{"compound": "In4La4O11", "space_group": "P1, #1", "method": "r2SCAN", "cell volume per atom [A^3/atom]": 14.7}
{"compound": "Nb3In2Se4S2", "space_group": "P-6m2, #187", "method": "r²SCAN+rVV10", "cell volume per atom [A^3/atom]": 21.8}
{"compound": "SnP", "space_group": "I4mm, #107", "method": "r²SCAN+rVV10", "cell volume per atom [A^3/atom]": 22.1}
{"compound": "La2Pd4Si3P", "space_group": "P4mm", "method": "r2SCAN", "cell volume per atom [A^3/atom]": 18.1}
{"compound": "RhScH3", "space_group": "Pm-3m, #221", "method": "r2SCAN", "cell volume per atom [A^3/atom]": 8.7}
{"compound": "Sn3Mg", "space_group": "Pm-3m, #221", "method": "r2SCAN", "cell volume per atom [A^3/atom]": 25.5}
{"compound": "SnIn2Na3", "space_group": "I4_1/amd, #141", "method": "r2SCAN", "cell volume per atom [A^3/atom]": 25.5}
{"compound": "SrSi2O5", "space_group": "C2/c, #15", "method": "r2SCAN", "cell volume per atom [A^3/atom]": 14.0}
{"compound": "InCuTi2", "space_group": "I4/mmm, #139", "method": "r2SCAN", "cell volume per atom [A^3/atom]": 16.6}
{"compound": "PtTeICl", "space_group": "P2_1/m, #11", "method": "rev-vdW-DF2", "cell volume per atom [A^3/atom]": 25.7}
{"compound": "trirutile-type MoLi2F6", "experimental value": "volume = 11.21 Å³/atom (diffraction)", "method": "r²SCAN+U", "cell volume per atom [A^3/atom]": 11.1}
{"compound": "InSe", "space_group": "I4/mmm", "method": "r²SCAN+rVV10", "cell volume per atom [A^3/atom]": 24.7}
{"compound": "Mg5P3O12F", "space_group": "P6_3/m, #176", "method": "r2SCAN", "cell volume per atom [A^3/atom]": 10.2}
{"compound": "Ba2Sn3O8", "space_group": "C2/m", "method": "PBE0", "cell volume per atom [A^3/atom]": 16.1}
{"compound": "Ba3Ag3In", "space_group": "Cmcm", "method": "r2SCAN", "cell volume per atom [A^3/atom]": 33.0}
{"compound": "Bi4O7", "space_group": "P-1, #2", "experimental value": "volume = 15.47 Å³/atom (diffraction)", "method": "HSEsol", "cell volume per atom [A^3/atom]": 15.1}
{"compound": "Pd5Se", "space_group": "C2/m", "method": "r2SCAN", "cell volume per atom [A^3/atom]": 15.4}
{"compound": "chalcopyrite CdSiAs2", "space_group": "I-42d, #122", "method": "r²SCAN+rVV10", "cell volume per atom [A^3/atom]": 23.7}
{"compound": "Ni2PdSi4", "space_group": "R-3m", "method": "r2SCAN", "cell volume per atom [A^3/atom]": 13.6}
{"compound": "FeCu3Na4O8", "space_group": "P-1, #2", "method": "r²SCAN+U", "cell volume per atom [A^3/atom]": 10.9}
{"compound": "RuKAs", "space_group": "P4/nmm, #129", "method": "rev-vdW-DF2", "cell volume per atom [A^3/atom]": 23.0}
{"compound": "La4Ru3", "space_group": "I-43d", "method": "r2SCAN", "cell volume per atom [A^3/atom]": 24.9}
{"compound": "orthorhombic-I HfO2", "space_group": "Pbca, #61", "experimental value": "volume = 11.04 Å³/atom (diffraction)", "method": "HSE06+D3", "cell volume per atom [A^3/atom]": 10.8}
{"compound": "U2CaO6", "space_group": "Immm, #71", "method": "r2SCAN", "cell volume per atom [A^3/atom]": 12.8}
{"compound": "OsAl3", "space_group": "P42/mnm", "method": "r2SCAN", "cell volume per atom [A^3/atom]": 17.6}
{"compound": "PrZnGa", "space_group": "P63/mmc", "method": "r2SCAN", "cell volume per atom [A^3/atom]": 22.4}
{"compound": "AuPt3B", "space_group": "P-62m, #189", "method": "r2SCAN", "cell volume per atom [A^3/atom]": 14.3}
{"compound": "GaO", "space_group": "Imm2, #44", "method": "r²SCANh", "cell volume per atom [A^3/atom]": 15.2}
{"compound": "ErMgPd", "space_group": "P-62m", "method": "r2SCAN", "cell volume per atom [A^3/atom]": 21.0}
{"compound": "GdScS3", "space_group": "Pnma", "experimental value": "volume = 21.24 Å³/atom (diffraction)", "method": "r2SCAN", "cell volume per atom [A^3/atom]": 21.6}
{"compound": "ScTe3", "space_group": "P2_1/m, #11", "method": "r²SCAN+rVV10", "cell volume per atom [A^3/atom]": 29.9}
{"compound": "Mo2BC", "space_group": "Cmcm, #63", "method": "r2SCAN", "cell volume per atom [A^3/atom]": 10.4}